Computed values

Task: estimate the MACE-MPA-0 (machine-learned potential) result for fergusonite YNbO₄.
Answer: mean atomic volume 12.9 Å³ per atom
In the lab, it shows a volume of 12.36 Å³/atom (diffraction).

Task: estimate the MACE-MPA-0 (machine-learned potential) result for HfSn₃S₈ (R3̄m, no. 166).
Answer: mean atomic volume 24.0 Å³ per atom

Task: estimate the PET-OMat-S (machine-learned potential) result for Ru₂CoNiSi₈ (P2/m, no. 10) (P = 6 GPa).
Answer: mean atomic volume 13.7 Å³ per atom

Task: estimate the PBE result for TaSbV2O10 (P4).
Answer: mean atomic volume 13.3 Å³ per atom

Task: estimate the PBE result for Ga2CO (P3m1) (at 5 GPa).
Answer: mean atomic volume 12.4 Å³ per atom

Task: estimate the PBE result for Mn₃CuAu₂Sn₂ (Amm2, no. 38).
Answer: mean atomic volume 17.0 Å³ per atom

Q: What does SCAN give for h-MgO?
A: The mean atomic volume is 10.9 Å³ per atom.
Measurements on MgO (Fm-3m) find a volume of 9.33 Å³/atom (298 K, diffraction).

Task: estimate the SCAN result for Pb3SnSeTe3 (P4/mmm) (+1% uniaxial strain along [110]).
Answer: mean atomic volume 32.7 Å³ per atom

Task: estimate the PBE result for ordered In₀.₅Al₀.₅P₀.₅As₀.₅ (Pmm2, no. 25).
Answer: mean atomic volume 24.8 Å³ per atom

Q: What does PBEsol give for In₄GaAs₃N₈ (P3m1, no. 156)?
A: The mean atomic volume is 14.5 Å³ per atom.

Task: estimate the PET-MAD-S 1.6 (machine-learned potential) result for InGa2N3 (Cm).
Answer: mean atomic volume 12.7 Å³ per atom

Q: What does PET-OMat-S (machine-learned potential) give for Fe2Co2Pd3Ni (P2/m) (-0.8% biaxial strain in the (001) plane)?
A: The mean atomic volume is 12.8 Å³ per atom.

Q: What does MACE-MPA-0+D3(BJ) (machine-learned potential) give for ordered Ga₄Sn₀.₅Ge₀.₅O₈ (P1̄, no. 2) (biaxial ε_∥ = -1%, (010) plane)?
A: The mean atomic volume is 11.4 Å³ per atom.

Task: estimate the PBEsol result for In2AlNSb2 (I-4m2).
Answer: mean atomic volume 25.4 Å³ per atom

Task: estimate the r2SCAN+rVV10 result for Hf₃Si₄C₃Ge₄ (R3m, no. 160).
Answer: mean atomic volume 16.7 Å³ per atom

Task: estimate the PET-MAD-S 1.6 (machine-learned potential) result for ThCr2Si2-type BaRh₂As₂ (I4/mmm, no. 139).
Answer: mean atomic volume 21.5 Å³ per atom

Task: estimate the PBEsol+D3 result for orthorhombic SiSe₂ (Ibam, no. 72) (biaxial ε_∥ = +1.5%, (001) plane) (remark: doubtful: it relaxed to a cell whose proportions differ from the given one's by over 8%).
Answer: mean atomic volume 26.3 Å³ per atom
Experiment gives unstrained SiSe2 (Ibam) a volume of 28.25 Å³/atom (diffraction).

Task: estimate the MACE-MPA-0 (machine-learned potential) result for GeSi₂N₄ (Cc, no. 9) (uniaxial strain ∥ [001]: -3%).
Answer: mean atomic volume 10.2 Å³ per atom

Q: What does LDA give for TaNbS₅ (I4mm, no. 107)?
A: The mean atomic volume is 32.9 Å³ per atom.

Task: estimate the LAK result for Hf₃SnO₈ (C222, no. 21).
Answer: mean atomic volume 14.0 Å³ per atom

Task: estimate the PBE result for ordered CdSe₀.₂Te₀.₈ (R3m, no. 160) (biaxial ε_∥ = +1.6%, (0001) plane).
Answer: mean atomic volume 35.9 Å³ per atom

Q: What does PBE+D3(BJ) give for ordered NbW₀.₅Mo₀.₅S₄ (P3m1, no. 156) (biaxial ε_∥ = +1%, (0001) plane)?
A: The mean atomic volume is 18.3 Å³ per atom.

Task: estimate the PET-OMAD-S+D3(BJ) (machine-learned potential) result for scheelite-type CaWO₄.
Answer: mean atomic volume 12.4 Å³ per atom
Experiment gives it a volume of 13.02 Å³/atom (298 K, diffraction).

Q: What does PBEsol give for rock-salt GeTe?
A: The mean atomic volume is 26.2 Å³ per atom.
In the lab, it shows a volume of 27.27 Å³/atom (diffraction).

Q: What does PBEsol give for ordered Hf₀.₈₇₅Zr₀.₁₂₅N (P6̄m2, no. 187) (biaxial ε_∥ = +1%, (101̄0) plane)?
A: The mean atomic volume is 11.6 Å³ per atom.

Task: estimate the PBEsol result for Hf2SiGe (Pmma).
Answer: mean atomic volume 19.9 Å³ per atom

Task: estimate the PBE result for LiBiO₂ (I4₁/amd, no. 141).
Answer: mean atomic volume 13.9 Å³ per atom
In the lab, LiBiO2 (Ibam) shows a volume of 14.51 Å³/atom (diffraction).

Task: estimate the LDA result for CsCdI₂Br (Pmm2, no. 25).
Answer: mean atomic volume 35.6 Å³ per atom

Q: What does PBE+D3(BJ) give for Li2H2OTe (Pm)?
A: The mean atomic volume is 12.7 Å³ per atom.

Q: What does PBE+U give for RbV₄O₈ (Cm, no. 8)?
A: The mean atomic volume is 12.0 Å³ per atom.

Task: estimate the MACE-MPA-0 (machine-learned potential) result for LiInC₁₂ (P6/mmm, no. 191) (remark: doubtful: it relaxed to a cell whose proportions differ from the given one's by over 8%).
Answer: mean atomic volume 11.2 Å³ per atom

Q: What does PET-MAD-S 1.6 (machine-learned potential) give for ordered Sn₀.₁₂₅Ge₀.₁₂₅Si₀.₇₅ (Amm2, no. 38) (uniaxial strain ∥ [010]: -1.6%)?
A: The mean atomic volume is 22.0 Å³ per atom.